Calculations on Sr2CaHgHf2ZrTiO12 (P1) with r2SCAN yield a calculated Eg of 2.83 eV.
Calculations on LiScF4 (I41/a) with HSE06 yield a calculated Eg of 8.84 eV.
With DD-r2SCANH with spin-orbit coupling, we obtain for KBiP2S6 (P2_1) a calculated Eg of 2.79 eV. In the lab, it shows a band gap of 2.3 eV (powder, 295 K, UV-vis diffuse reflectance).
Calculations on MgBe2O3 (R3m) with HSE06 yield a calculated Eg of 6.47 eV.
With G0W0 with spin-orbit coupling, we obtain for Pt5Hf4SnS20 (P2/m) a calculated Eg of 1.52 eV.
Calculations on Hf3NiO (Cmcm) with r2SCAN yield a calculated Eg of 0.00 eV.
With r2SCAN+U, we obtain for Na3AgCu4O8 (Pmm2) a calculated Eg of 0.35 eV.
With r2SCAN+rVV10, we obtain for Cs3As9P2 (Pbcn) a calculated Eg of 1.58 eV.